Computed values

Task: estimate the TM result for hexagonal Mg2Al (P6_3/mmc, No. 194).
Answer: formation energy 0.1 eV/atom

Task: estimate the DFT-LDA result for rhombohedral Mg2Ni3As (R-3m, No. 166).
Answer: formation energy -0.3 eV/atom

Q: What does hybrid DFT (HSE06) give for HfZrZn2Cu2Al2 (P-4m2) (remark: doubtful: it includes the strain energy of another functional's geometry)?
A: The formation energy is -0.2 eV/atom.

Task: estimate the DFT-LDA result for orthorhombic TiMoAgAl (Pmmm, No. 47) (remark: doubtful: it includes the strain energy of another functional's geometry).
Answer: formation energy -0.2 eV/atom

Q: What does DFT (r2SCAN) give for tetragonal Y3CoNi2 (P4/mmm, No. 123)?
A: The formation energy is -0.3 eV/atom.

Q: What does DFT (PBEsol) give for monoclinic GaAlBSbP2 (C2, No. 5)?
A: The formation energy is 0.0 eV/atom.

Task: estimate the DFT (PBEsol) result for monoclinic WAlO4 (P2_1/c, No. 14).
Answer: formation energy -2.5 eV/atom

Task: estimate the DFT-LDA result for orthorhombic Pb3ZnSe2Te2 (Amm2, No. 38) (remark: doubtful: it includes the strain energy of another functional's geometry).
Answer: formation energy -0.3 eV/atom

Task: estimate the hybrid DFT (HSE06) result for hexagonal Cd3AlB8 (P6/mmm, No. 191).
Answer: formation energy 0.4 eV/atom

Task: estimate the DFT (PBEsol) result for tetragonal Mg2Zr2Zn (I4/mmm, No. 139).
Answer: formation energy -0.1 eV/atom

Q: What does SCAN give for orthorhombic Mo3RhAl4 (Cmmm, No. 65) (remark: doubtful: it includes the strain energy of another functional's geometry)?
A: The formation energy is -0.4 eV/atom.

Q: What does WC give for rhombohedral perovskite lanthanum chromite (remark: not the ground state)?
A: The formation energy is -2.9 eV/atom.
Measurements on LaCrO3 (Pnma) find a formation enthalpy of -1536 kJ/mol (298.15 K, from solid-state cell emf measured at 875-1175 K).

Task: estimate the DFT (r2SCAN) result for monoclinic CaBiSe3 (C2/m, No. 12).
Answer: formation energy -1.0 eV/atom

Task: estimate the hybrid DFT (HSE06) result for monoclinic Zn7Sn3 (C2/m, No. 12).
Answer: formation energy 0.1 eV/atom

Task: estimate the DFT (r2SCAN) result for hexagonal Ba3BPO3 (P6_3/mmc, No. 194).
Answer: formation energy -2.5 eV/atom

Q: What does AM05 give for orthorhombic Mg2SiTe2Se2 (Fmm2, No. 42) (remark: doubtful: it includes the strain energy of another functional's geometry)?
A: The formation energy is -0.6 eV/atom.

Q: What does DFT (PBEsol) give for BaSrTa2O6 (P4/mmm)?
A: The formation energy is -3.0 eV/atom.

Task: estimate the optPBE-vdW result for orthorhombic lanthanum monoxide (Fddd, No. 70).
Answer: formation energy -3.0 eV/atom

Q: What does MS1 give for monoclinic Rb2SnMg2Te4 (C2/m, No. 12)?
A: The formation energy is -0.9 eV/atom.

Task: estimate the TM result for hexagonal Nb4GaC2P (P-6m2, No. 187).
Answer: formation energy -0.8 eV/atom

Task: estimate the DFT (PBEsol) result for trigonal PbAg2Se2 (P-3m1, No. 164).
Answer: formation energy -0.2 eV/atom

Task: estimate the hybrid DFT (HSE06) result for hexagonal Hf3W3Ge2Si (P-62m, No. 189).
Answer: formation energy -0.5 eV/atom

Q: What does DFT (r2SCAN) give for trigonal TiV3C2P2 (P3m1, No. 156)?
A: The formation energy is -0.9 eV/atom.

Task: estimate the DFT (r2SCAN) result for trigonal HfMo3C2N2 (P-3m1, No. 164).
Answer: formation energy -0.4 eV/atom